{"compound": "tetragonal NaAlTe₂", "space_group": "I4/mcm", "method": "DFT (PBEsol)", "remark": "doubtful", "low-frequency dielectric constant": 15.5}
{"compound": "CaPdAgSi2", "space_group": "I-4m2", "method": "r2SCAN meta-GGA", "E_form [eV/atom]": -0.53}
{"compound": "trigonal BeZnS₂", "space_group": "P3m1", "method": "MACE-MPA-0 (machine-learned potential)", "Hill-averaged shear modulus GH [GPa]": 39.08, "Hill-averaged Young's modulus [GPa]": 100.7, "C11 [GPa]": 128.9, "C12 [GPa]": 53.55, "C13 [GPa]": 42.71, "C33 [GPa]": 183.5}
{"compound": "orthorhombic Ga₂Al₂PSb₃", "space_group": "Fmm2", "method": "revPBE0+SOC", "cell volume per atom [Å³/atom]": 27.0}
{"compound": "orthorhombic tridymite (SiO₂)", "space_group": "C222₁", "system": "ε_[100] = +0.8%, uniaxial", "method": "r2SCAN meta-GGA", "cell volume per atom [Å³/atom]": 15.0, "expt.": "unstrained SiO2 (C2221): volume = 15.08 Å³/atom (diffraction)"}
{"compound": "V₂CSn MAX phase", "method": "SevenNet-l3i5 (machine-learned potential)", "E_form [eV/atom]": -0.38}
{"compound": "trigonal Cd₂Zn₂STe₃", "space_group": "P3m1", "method": "r2SCAN meta-GGA", "harmonic mean of the directional hole effective masses [m0]": 0.266}
{"compound": "orthorhombic Y₂Au₂Sn", "space_group": "Immm", "system": "at the lattice parameters of Y₂Pt₂Sn", "method": "DFT (PBEsol)", "remark": "without LO-TO splitting", "highest optical phonon frequency at Γ [cm⁻¹]": 204}
{"compound": "Sr2LaTaSe6", "space_group": "R-3", "method": "r2SCAN meta-GGA", "frequency of the lowest Γ-point optical mode (negative values denote imaginary frequencies) [cm⁻¹]": 38.51}
{"compound": "trigonal YTi₂Al₉", "space_group": "P-3m1", "method": "r2SCAN meta-GGA", "cell volume per atom [Å³/atom]": 16.6}
{"compound": "orthorhombic MgSiN₂", "method": "HSE06 hybrid DFT", "computed direct gap Eg,dir [eV]": 5.982, "expt.": "MgSiN2 (Pna21): smallest direct gap = 6.35 eV (film, optical transmittance)"}
{"compound": "cubic MgZrIrCo", "space_group": "F-43m", "system": "under biaxial strain of +1.5% in the (110) plane", "method": "MACE-MPA-0 (machine-learned potential)", "remark": "without LO-TO splitting", "highest optical phonon frequency at Γ [cm⁻¹]": 304}
{"compound": "rhombohedral RbMgN₃O₆", "space_group": "R3", "method": "r2SCAN meta-GGA", "cell volume per atom [Å³/atom]": 12.6}
{"compound": "tetragonal TaCo₂Ga", "space_group": "I4/mmm", "method": "HSE03", "computed bandgap [eV]": 0.00}
{"compound": "tetragonal CsLiCdS₂", "space_group": "I-4m2", "method": "DSH", "computed bandgap [eV]": 3.95}
{"compound": "tetragonal InAlGe₂", "space_group": "P4/mmm", "method": "HSE06 hybrid DFT", "remark": "doubtful: it relaxed to a cell whose proportions differ from the given one's by over 8%", "E_form [eV/atom]": 0.23}
{"compound": "monoclinic AcLu₃O₆", "space_group": "Cm", "method": "r2SCAN meta-GGA", "relative permittivity εr (electronic contribution, averaged over directions)": 4.226, "directionally averaged long-wavelength refractive index": 2.056}
{"compound": "Au", "space_group": "Fm-3m", "system": "-1.5% uniaxial strain along [001]", "method": "EAM (force field)", "E_strained − E_unstrained [meV per atom]": 0.447, "uniaxial tensile stress (negative in compression) [GPa]": -0.493}
{"compound": "tetragonal Sc₄P₃Se", "space_group": "I4/mmm", "method": "SevenNet-0 (machine-learned potential)", "bulk modulus B0 [GPa]": 87}
{"compound": "rhombohedral BaZn", "space_group": "R-3m", "method": "r2SCAN meta-GGA", "E_form [eV/atom]": -0.20}
{"compound": "TiSi3O8", "space_group": "C2/m", "method": "r2SCAN meta-GGA", "Ti-site bond length averaged over the 6 nearest neighbours [angstrom]": 1.926}
{"compound": "ZrSnPtSe6", "space_group": "Cm", "method": "GW (G0W0 from HSE06)", "computed bandgap [eV]": 1.56}
{"compound": "tetragonal LaAuZn₂Ga", "space_group": "I4mm", "method": "vdW-DF3-opt1", "computed bandgap [eV]": 0.00}
{"compound": "2H-SnS2", "space_group": "P-3m1", "system": "+1.6% biaxial strain in the (10-10) plane", "method": "r2SCANh", "computed direct gap Eg,dir [eV]": 2.792, "expt.": "unstrained SnS2 (CdI2 type, P-3m1): smallest direct gap = 2.88 eV (single crystal, forbidden direct transitions, optical absorption)"}